defect chalcopyrite cadmium aluminum selenide, at 300 K by r²SCAN+rVV10 => lattice thermal conductivity (κ$_{l}$) along [100] 4.7 W/(m K), κ$_{lat}$ (b axis) 4.7 W/(m K), lattice part of the thermal conductivity along c 4.8 W/(m K)
hafnium pentatelluride [#63], at 300 K by r²SCAN+rVV10 => lattice thermal conductivity (κ$_{l}$) along [100] 4.1 W/(m K), κ$_{lat}$ (b axis) 0.70 W/(m K), lattice part of the thermal conductivity along c 1.9 W/(m K) [measured: thermal conductivity 0.41 W/(m K) (single crystal, along b, 295 K, time-domain thermoreflectance)]
NiAs$_{2}$O$_{4}$ [#135], at 300 K by r²SCAN+U => lattice thermal conductivity (κ$_{l}$) along [100] 5.4 W/(m K), κ$_{lat}$ (b axis) 5.4 W/(m K), lattice part of the thermal conductivity along c 9.9 W/(m K)
CuAuIn2Te4 [I-42m], at 300 K by r²SCAN+rVV10 => phononic part of the thermal conductivity 0.86 W/(m K), lattice thermal conductivity without isotope scattering 0.87 W/(m K), phonon thermal conductivity κ$_{ph}$ in grains of size 100 nm 0.69 W/(m K), lattice thermal diffusivity 0.67 mm²/s, isochoric volumetric heat capacity 1.29 MJ/(m³ K), C$_{v}$-weighted anharmonic phonon linewidth as % of frequency 5.5